We ran HSE06+D3(BJ) on PtF2Br2 [Cmmm, orthorhombic] and found that its B0 is 30 GPa.
We ran HSE06 on Ta2ZrWC3 [R3m, rhombohedral] (remark: doubtful: it includes the strain energy of another functional's geometry) and found that its heat of formation is -0.58 eV per atom.
When KLa2NbO6 [C2/m] (+2% biaxial strain in the (001) plane, other dimensions held) is calculated with HSEsol, the calculated Eg (direct) is 5.264 eV, the energy difference ΔE with respect to the unstrained lattice is 9.407 meV/atom and the average in-plane stress (σxx + σyy)/2 (tensile > 0) is 4.621 GPa.
We ran HSE06 on TaIr2Cu [I4/mmm, tetragonal] and found that its C13 is 263.4 GPa, its C33 is 365.1 GPa, its C44 is 159.8 GPa, its VRH Poisson's ratio is 0.328, its longitudinal sound speed in the polycrystalline material is 4.896 km s⁻¹ and its transverse acoustic velocity vT in polycrystalline form is 2.476 km s⁻¹.
We ran r²SCAN on LaCu2Zn2 [I4/mmm, tetragonal] (+1% (110) biaxial strain) and found that its cell volume per atom is 18.1 Å³/atom.
When LaCo2Sn2B [P4/mmm] is calculated with OFR2, the density of electronic states g(E) within roughly 0.2 eV on either side of the Fermi level is 0.500 states/eV per atom, the spin polarisation of the electronic states near the Fermi level is 16.30 % and the max. atomic spin moment ms is 0.912 Bohr magnetons.
We ran HSE06 on BaIn2P2 [R-3m, rhombohedral] and found that its calculated Eg (direct) is 0.636 eV.
When SrCo2Al3 [P6/mmm, hexagonal] is calculated with SevenNet-l3i5 (machine-learned potential), the heat of formation is -0.32 eV per atom.
When Sc4Au6LiCu [I4mm, tetragonal] is calculated with SCAN (remark: doubtful: it includes the strain energy of another functional's geometry), the heat of formation is -0.90 eV per atom.
When Li2BaP2 [I4/mmm] is calculated with r²SCAN, the calculated band gap Eg is 0.50 eV.
We ran GAM on Be2GeTiP4 [I-4, tetragonal] and found that its heat of formation is 0.10 eV per atom.
When TiCu2Al [Fm-3m, cubic] is calculated with PBEsol, the heat of formation is -0.33 eV per atom.
When CuSc4AlTe8 [P-42m, tetragonal] (in the unit cell of CuIn4AlTe8) is calculated with PET-OMat-S (machine-learned potential) (remark: without LO-TO splitting), the ω_max(Γ) is 296 cm^-1.
We ran r2SCAN+D3(BJ) on SnZrF6 [R-3, rhombohedral] (remark: without LO-TO splitting) and found that its ω_max(Γ) is 608 cm^-1.
When RbAlBiH [P3m1, trigonal] is calculated with r²SCAN, the ω_max(Γ) of the simulation cell is 1617 cm^-1.
We ran PBEsol on zircon-type lutetium phosphate (pressurized to 8 GPa) and found that its lowest zone-center optical phonon frequency (negative if imaginary) is 73.44 cm^-1, its lattice thermal conductivity at 300 K, averaged over x, y and z is 18.71 W/mK, its phonon thermal conductivity κph in the plane normal to c at 300 K is 17.97 W/mK, its κL,c(300 K) is 20.19 W/mK and its average lattice thermal conductivity of the isotopically pure crystal at 300 K is 18.72 W/mK. In the lab, LuPO4 (I41/amd) at ambient pressure shows a thermal conductivity of 11.97 W/(m K) (polycrystal, 98% dense, 293 K, from thermal diffusivity and specific heat).